* Lu3Ni2Ge3 (Cmcm): r²SCAN volume per atom 17.8 Å³/atom
* silver cyanide (AgCN) (R3m): r²SCAN volume per atom 18.2 Å³/atom
* NiP₄ (I4₁/a): r²SCAN volume per atom 16.3 Å³/atom
* TlBi (P4/mmm): r2SCAN+rVV10 volume per atom 31.0 Å³/atom
* CuPaCl6 (R-3): PBEsol volume per atom 25.4 Å³/atom
* BBe₂Pd (P3̄m1): r²SCAN volume per atom 10.0 Å³/atom
* CCaCsF₄LuN₂ (Pnma): r²SCAN volume per atom 19.5 Å³/atom
* Al₂BaGe₂ (I4/mmm): r²SCAN volume per atom 23.8 Å³/atom; vs measured: volume = 23.56 Å³/atom (diffraction)
* LiZnN (F-43m): HSE06 volume per atom 9.6 Å³/atom; vs measured: volume = 9.67 Å³/atom (diffraction)
* LiCu2 (R-3m): optB86b-vdW volume per atom 12.1 Å³/atom
* Cu₂GeSe₄Sr (Ama2): r2SCAN+rVV10 volume per atom 23.1 Å³/atom
* CsPS₃SeSr (Pnma): r2SCAN+rVV10 volume per atom 27.5 Å³/atom